CrB-type CaSi [Cmcm]; PBEsol; a: 4.485 Å; unit cell dimension b: 10.66 Å; unit-cell parameter c: 3.869 Å; ρ$_{calc}$: 2.447 g cm⁻³; average nearest-neighbour interatomic distance: 2.745 Å; minimum distance between any two atoms: 2.435 Å; vs measured: a = 4.59, b = 10.795, c = 3.91 Å (diffraction, on the paper's own axes), density 2.39 g/cm³
WMoGeSi$_{3}$ [Amm2]; PBEsol; a: 4.556 Å; unit cell dimension b: 4.562 Å; unit-cell parameter c: 7.911 Å; ρ$_{calc}$: 8.821 g cm⁻³; average nearest-neighbour interatomic distance: 2.603 Å; minimum distance between any two atoms: 2.584 Å
Al$_{2}$O$_{3}$ [R3m], substitutional phosphorus impurity at the oxygen site (site 2 of 3), 1 out of 21; PBEsol; a: 3.077 Å; unit-cell parameter c: 17.63 Å; mean dopant–neighbour distance over the 4 closest atoms: 2.296 Å; change in average atomic volume: 5.894 %
In2Ga4AlP7 [Imm2]; PBEsol; a: 3.930 Å; unit cell dimension b: 3.933 Å; unit-cell parameter c: 39.07 Å
In$_{4}$S$_{5}$Se [C2]; PBE; a: 11.68 Å; unit cell dimension b: 6.702 Å; unit-cell parameter c: 7.219 Å; ρ$_{calc}$: 4.927 g cm⁻³; average nearest-neighbour interatomic distance: 2.599 Å; β angle of the conventional unit cell: 123.5 °
TaPbSe$_{2}$ [P$\bar{6}$m2]; PBEsol; a: 3.420 Å; unit-cell parameter c: 9.345 Å; ρ$_{calc}$: 9.581 g cm⁻³; average nearest-neighbour interatomic distance: 2.687 Å; minimum distance between any two atoms: 2.578 Å; vs measured: a = 3.447, c = 9.353 Å (295 K, powder X-ray diffraction)
vysotskite (PdS) [P42/m]; PBEsol; a: 6.403 Å; unit-cell parameter c: 6.577 Å; vs measured: a = 6.443, c = 6.623 Å (tetragonal)
MgCd$_{3}$Te$_{4}$ [R3m], substitutional indium impurity at the cadmium site (site 2 of 3), 1 out of 12; PBEsol; a: 4.608 Å; unit-cell parameter c: 44.88 Å; mean dopant–neighbour distance over the 4 closest atoms: 2.895 Å; change in average atomic volume: 1.268 %